According to WC, MnVAsBi in P3m1 (fixed MnVAsSb cell) has a density of states within about 0.2 eV of the Fermi level of 0.687 states/eV per atom, a mean Fermi velocity of 2.283 10⁵ m/s, a spin polarisation near the Fermi level of 4.50 % and a largest spin moment on one atom of 2.541 μB. According to DFT (PBE), RuCo3Si4 in R3 (+3% biaxial strain in the (0001) plane) has a lattice constant a of 6.574 Å, a lattice constant c of 7.689 Å, a density of 6.756 g/cm³, a mean distance to the nearest neighbour of 2.324 Å, a shortest distance from Co to its first shell of neighbours of 2.299 Å and a longest distance from Co to its first shell of neighbours of 2.847 Å. At the rSCAN level, InGaPAs in P3m1 shows a calculated smallest direct gap of 0.727 eV. According to Stillinger-Weber (force field), ordered CdS$_{0.5}$Te$_{0.5}$ in P3m1 (biaxially strained by -0.75% in the (0001) plane) has a lowest optical phonon at the zone centre (negative if imaginary) of 72.21 cm⁻¹. According to DFT (PBEsol), KAgH2O2 in Pm has a volume of 13.0 Å³/atom. According to PET-OMat-S (machine-learned potential), α-quartz BeF$_{2}$ in P3$_{1}$21 has a volume of 11.9 Å³/atom. Experimentally, it has a volume of 11.21 Å³/atom (100 K, diffraction). At the DFT-LDA level, intermetallic IrRu in P4/mmm (fixed IrMn cell) shows a density of states within about 0.4 eV of the Fermi level of 0.826 states/eV per atom. According to r2SCAN+rVV10, CdSnO2 in P4mm has an energy of formation of -1.16 eV/atom.